Calculated properties

Q: What does PET-OMAD-S (machine-learned potential) give for SnCdSeTe (P4/mmm)?
A: The G_VRH is 24.61 GPa, the VRH-averaged elastic modulus E is 64.03 GPa, the elastic modulus C11 is 77.96 GPa, the elastic modulus C12 is 51.31 GPa, the elastic modulus C13 is 24.21 GPa and the elastic modulus C33 is 128.7 GPa.

Q: What does EAM (force field) give for 4H-Ag (P63/mmc) (P63/mmc before relaxation)?
A: The G_VRH is 36.59 GPa, the VRH-averaged elastic modulus E is 98.21 GPa, the E − E_fcc is 0.17 meV per atom, the VRH Poisson's ratio is 0.342, the isotropic aggregate VP is 3.816 km/s and the transverse sound velocity vt of the polycrystalline aggregate is 1.869 km/s.
Experiment gives Ag (Fm-3m) a shear modulus of 28 GPa (approximate), a Young's modulus of 78 GPa, a longitudinal speed of sound of 3640 m/s and a transverse speed of sound of 1.61 km/s (isotropic). Experiment gives Ag (fcc, Fm-3m) a Poisson's ratio of 0.367.

Q: What does PET-MAD-S 1.6 (machine-learned potential) give for WVC2 (Pmm2)?
A: The G_VRH is 227.7 GPa and the VRH-averaged elastic modulus E is 535.6 GPa.

Q: What does PET-MAD-S 1.6+D3(BJ) (machine-learned potential) give for WMoO4 (P-6m2)?
A: The G_VRH is 59.51 GPa, the VRH-averaged elastic modulus E is 145.8 GPa, the elastic modulus C11 is 481.9 GPa, the elastic modulus C12 is 124.2 GPa, the elastic modulus C13 is 1.05 GPa and the elastic modulus C33 is 42.21 GPa.

Task: estimate the PW91 result for anatase HfO2.
Answer: G_VRH 42.25 GPa, VRH-averaged elastic modulus E 117.7 GPa, elastic modulus C11 353.5 GPa, elastic modulus C12 97.80 GPa and elastic modulus C13 136.6 GPa
In the lab, HfO2 (P21/c) shows a shear modulus of 109.2 GPa (powder, sonic resonance at room temperature). In the lab, HfO2 (phase not stated) shows a Young's modulus of 220 GPa.

Q: What does rev-vdW-DF2 give for w-BN?
A: The G_VRH is 385.8 GPa, the VRH-averaged elastic modulus E is 863.7 GPa and the relative total energy (P-6m2 phase taken as zero) is 13.97 meV per atom.
In experiments on BN (phase not stated), the Young's modulus is 83 GPa (ceramic, hot-pressed, 5% porosity). In experiments on BN (zincblende, F-43m), the shear modulus is 410 GPa (ceramic, resonance ultrasound spectroscopy with micromechanics correction).

Task: estimate the PET-OMat-S (machine-learned potential) result for Pb4HgS4Se (Cm).
Answer: G_VRH 15.80 GPa, VRH-averaged elastic modulus E 38.52 GPa, VRH Poisson's ratio 0.219, isotropic aggregate VP 2.475 km/s, transverse sound velocity vt of the polycrystalline aggregate 1.485 km/s and θD from the mean sound velocity 159.8 K

Task: estimate the DFT-r2SCAN result for GaN (P63/mmc).
Answer: G_VRH 88.79 GPa, VRH-averaged elastic modulus E 225.8 GPa, total energy per atom referenced to the wurtzite (B4) structure 249.7 meV per atom, VRH Poisson's ratio 0.272 and isotropic aggregate VP 6.764 km/s
As measured, GaN (P63mc) has a shear modulus of 123 GPa (isotropic average of measured elastic constants), a Young's modulus of 323 GPa (single crystal, 298 K) and a Poisson's ratio of 0.255 (isotropic average of measured elastic constants). As measured, GaN (wurtzite, P63mc) has a longitudinal speed of sound of 8 km/s.

Task: estimate the PET-OMAD-S (machine-learned potential) result for LiBe2SiGe (P4/nmm).
Answer: G_VRH 43.60 GPa, VRH-averaged elastic modulus E 109.3 GPa, elastic modulus C11 126.8 GPa, elastic modulus C12 53.63 GPa, elastic modulus C13 29.78 GPa and elastic modulus C33 189.0 GPa

Task: estimate the AM05 result for MgCd2Te3 (P63mc).
Answer: G_VRH 12.10 GPa, VRH-averaged elastic modulus E 32.61 GPa, elastic modulus C11 53.70 GPa, elastic modulus C12 29.31 GPa and elastic modulus C13 23.67 GPa

Q: What does PET-OMat-S (machine-learned potential) give for K4CuP2 (R-3m)?
A: The G_VRH is 8.40 GPa, the VRH-averaged elastic modulus E is 21.66 GPa, the elastic modulus C11 is 29.77 GPa, the elastic modulus C12 is 11.54 GPa, the elastic modulus C13 is 8.31 GPa and the elastic modulus C33 is 38.66 GPa.

Q: What does PET-OMat-S (machine-learned potential) give for cubic perovskite PbHfO3?
A: The G_VRH is 87.43 GPa, the VRH-averaged elastic modulus E is 223.1 GPa, the elastic modulus C11 is 321.1 GPa, the elastic modulus C12 is 88.58 GPa and the elastic modulus C44 is 72.16 GPa.